Simulation summary

formula, symmetry, case, method, remark, result, observed
CGe₄Si₃, "Pm, No. 6", biaxially strained by -1.2% in the (100) plane, DFT-r2SCAN, -, calculated band gap 0.00 eV, -
Sr2RuH6, Fm-3m, +3% biaxial strain in the (001) plane, PET-MAD-S 1.6+D3(BJ) (machine-learned potential), -, volume 12.5 Å³/atom, unstrained Sr2RuH6 (Fm-3m): volume = 12.19 Å³/atom (diffraction)
Ge₂S₇Sc₂, "C2/m, No. 12", -, DFT-PBEsol, -, calculated smallest direct gap 0.866 eV, -
C₂Cr₂Sr, "I4/mmm, No. 139", biaxially strained by -1% in the (001) plane, DFT-HSE06, doubtful, "energy relative to the unstrained cell 2.725 meV/atom; mean in-plane stress, positive in tension -3.003 GPa", -
BaCuSn3, I4mm, -1% biaxial strain in the (100) plane, DFT-HSE06, -, "density of states within about 0.2 eV of the Fermi level 0.232 states/eV per atom; energy relative to the unstrained cell -2.921 meV/atom; mean in-plane stress, positive in tension 0.116 GPa", -
V2CN, P3m1, -, r2SCAN+SOC, -, energy of formation -0.88 eV/atom, -
HfO₈PbSr₄, "P2/m, No. 10", -, DFT-PBEsol, -, volume 15.0 Å³/atom, -
La2CuSi3, P-6m2, on the lattice of La2AgSi3, DFT (LDA), doubtful, density of states within about 0.2 eV of the Fermi level 0.590 states/eV per atom, -
COZr₂, "R3̄m, No. 166", P = 4 GPa, MS0, -, volume 12.4 Å³/atom, -
C₂Eu, "I4/mmm, No. 139", -, DFT-PBEsol, -, lowest optical phonon at the zone centre (negative if imaginary) 247.6 cm⁻¹, -
F₂InTl, "Imma, No. 74", -, r2SCAN+rVV10, doubtful: the cell and its end members may not have kept one structure, energy of mixing from TlF and InF in the P4/nmm structure -6.046 meV/atom, -
Ag₃RbTe₂, "P3̄m1, No. 164", -, DFT-r2SCAN, -, hole mass (harmonic mean over directions) 0.529 m_e, -
B₂Ba₃O₁₂Ti₃, "P6̄2m, No. 189", -, r2SCAN+D3(BJ)-ATM, -, calculated smallest direct gap 3.022 eV, -
HfZrCu4, F-43m, -, TM, -, energy of formation -0.06 eV/atom, -
InNb₂, "I4/mmm, No. 139", -, MS2, -, density of states within about 0.2 eV of the Fermi level 0.839 states/eV per atom; mean Fermi velocity 3.328 10⁵ m/s, -
AlNb₂, "I4/mmm, No. 139", -, DFT-PBEsol, -, volume 17.0 Å³/atom, -